Within HSE06, the V$_\text{N}^{0}$ defect (site 1 of 6) in YSc$_{2}$Al$_{3}$N$_{6}$ (No. 8) (24-site supercell) is found to have a theoretical HOMO-LUMO gap of 0.000 eV.

In the lab, CuGa0.5Al0.5O2 (alloy, R-3m) shows a band gap of 2.84 eV (optical absorption). ordered CuGa$_{0.5}$Al$_{0.5}$O$_{2}$ (No. 58) was studied in HSE06, where its theoretical E$_{g}$ equals 2.8 eV.

Ga$_{3}$Al$_{3}$As$_{3}$SbP$_{2}$ (No. 157) was studied in MACE-MPA-0+D3(BJ) (machine-learned potential), where its bulk elastic modulus equals 82 GPa.

A (100) slab of HfPtGe$_{2}$ (No. 31) (3.8 Å thick film) was studied in PET-MAD-S 1.6 (machine-learned potential), where its surface energy equals 1.2 J m-2.

Within MACE-MPA-0 (machine-learned potential), Ba$_{4}$Ti$_{3}$SnO$_{12}$ (No. 160) is found to have a volume of 14 Å³/atom.

A neutral Re-on-S antisite in ReSTe (I-4m2) (24-atom cell) was studied in WC (remark: doubtful: the moment doesn't fit the electron count, so bands are partly filled on this k-mesh), where its net spin magnetization integrated over the cell equals 2.672 Bohr magnetons and its maximum atom-resolved spin moment equals 1.998 Bohr magnetons.

As measured, bulk LuPO4 (I41/amd) has a band gap of 8.27 eV (approximate). A (110) slab of xenotime-type LuPO$_{4}$ (4.8 Å thick film) was studied in PBE+D3, where its theoretical lowest direct bandgap equals 4.357 eV.

Within r2SCAN+rVV10, a free-standing 2D crystal of ordered MoS$_{0.5}$Se$_{1.5}$ (No. 12) (1-layer-thick film) (remark: doubtful) is found to have an electron affinity (EA) of 4.1 eV.

Within PBEsol, the Ta$_\text{W}$ defect in ordered W$_{0.5}$Mo$_{0.5}$N (No. 26) (25% Ta substitution) is found to have an average DOS within approximately ±0.4 eV of the Fermi level of 0.410 states/eV per atom.

Within Stillinger-Weber (force field), ordered Zn$_{0.875}$Cd$_{0.125}$S$_{0.5}$Se$_{0.375}$Te$_{0.125}$ (No. 6) is found to have a volume of 23 Å³/atom.

Within optB88-vdW, ordered Sn$_{0.5}$Si$_{0.5}$C (No. 115) is found to have a volume of 14 Å³/atom.

Ga substituting for Mg in MgSiO3 (C2/m) (1 in 6) was studied in SevenNet-l3i5 (machine-learned potential) (remark: doubtful: it relaxed to a cell whose proportions differ from the given one's by over 8%), where its substitution energy E$_{sub}$ equals 3.4 eV.

A (11$\bar{2}$0) slab of LaY (No. 187) (10.7 Å thick film) was studied in vdW-DF-C09 (remark: doubtful: it includes the strain energy of another functional's geometry), where its surface energy equals 1.2 J m-2.

Within vdW-DF-cx, TaNb$_{2}$P$_{3}$ (No. 187) is found to have an average DOS within approximately ±0.4 eV of the Fermi level of 0.269 states/eV per atom.

In experiments on ZnS (zincblende, F-43m), the electron affinity is 3.9 eV. A (11$\bar{2}$0) slab of 15R-ZnS (5.7 Å thick film) was studied in HSE06+D4, where its electron affinity (EA) equals 3.0 eV.

Within PBE, Cd substituting for Na in Na2CaOF2 (P4/mmm) (1 in 8) is found to have a substitution energy E$_{sub}$ of 2.3 eV.